DFT results

Task: estimate the TM result for orthorhombic MnCoSi (Pnma) (uniaxial strain ∥ [010]: -1%).
Answer: calculated band-gap energy 0.00 eV

Q: What does r2SCAN meta-GGA give for Ge3SeTe2 (P3m1)?
A: The elastic Debye temperature θD is 222.4 K.

Task: estimate the r2SCAN meta-GGA result for Cu3CaTe4 (P-43m).
Answer: average volume per atom 26.2 Å³ per atom

Q: What does DFT-LDA give for CaPdPO6 (P312) (-3.6% biaxial strain in the (0001) plane)?
A: The E_strain is 33.73 meV per atom and the mean in-plane normal stress in the tension-positive convention is -13.91 GPa.

Task: estimate the r2SCAN+D3(BJ) result for WSSe (P-3m1).
Answer: theoretical density 8.490 g/cm³ and average nearest-neighbor distance 2.449 Å

Task: estimate the r2SCAN+D3(BJ) result for Ti2V2SSe7 (P3m1).
Answer: density of states within about 0.4 eV of the Fermi energy 0.307 states/eV per atom, spin polarization around the Fermi energy 13.34 % and maximum spin magnetic moment on a single atom 1.157 μ_B

Task: estimate the GFN1-xTB (tight binding) result for Pb5MgSe3Te3 (P3m1) (-4.5% (11-20) biaxial strain).
Answer: E_strain 43.08 meV per atom and mean in-plane normal stress in the tension-positive convention -6.271 GPa

Q: What does r2SCAN meta-GGA give for Nb16CuPt (Cmmm) (+1.6% (010) biaxial strain)?
A: The density of states within about 0.4 eV of the Fermi energy is 0.954 states/eV per atom, the E_strain is 5.610 meV per atom and the mean in-plane normal stress in the tension-positive convention is 3.014 GPa.

Task: estimate the DFT (PBEsol) result for Sr2Al2O5 (Immm).
Answer: average volume per atom 19.7 Å³ per atom

Task: estimate the r2SCAN meta-GGA result for Gd2S3-type yttria.
Answer: average volume per atom 12.8 Å³ per atom
When Y2O3 (Ia-3) is measured, the volume is 14.91 Å³/atom (diffraction).

Q: What does BEEF-vdW give for Nb5Cd (Cmmm)?
A: The density of states within about 0.2 eV of the Fermi energy is 0.979 states/eV per atom.

Q: What does DFT (PBEsol) give for Ca3Ag2In (P4/mmm) (remark: doubtful)?
A: The vt (polycrystal) is 2.084 km/s and the elastic Debye temperature θD is 235.7 K.

Task: estimate the HSE06+D3 result for Hf4SnS3Se7 (P3m1) (uniaxial strain ∥ [1-100]: +0.8%).
Answer: lattice parameter a 3.732 Å, cell parameter along the c axis 31.26 Å, theoretical density 6.557 g/cm³, average nearest-neighbor distance 2.617 Å, minimum first-shell distance around S 2.541 Å and d_max from S to its first coordination shell 2.592 Å

Task: estimate the r2SCAN+D3(BJ) result for tin disulfide (SnS2) (P-6m2) (constrained to the MoS2 lattice).
Answer: average nearest-neighbor distance 2.488 Å and average Sn-site bond length (6 nearest neighbors) 2.488 Å

Q: What does r2SCAN meta-GGA give for Ru3As (Pm-3n)?
A: The average volume per atom is 14.2 Å³ per atom.

Task: estimate the PET-MAD-S 1.6 (machine-learned potential) result for NaAuS (P63/mmc) (remark: doubtful: the cell is unstable against strain in DFT).
Answer: elastic constant C11 95.08 GPa, elastic constant C12 97.85 GPa, elastic constant C13 16.50 GPa, elastic constant C33 42.56 GPa and elastic constant C44 9.62 GPa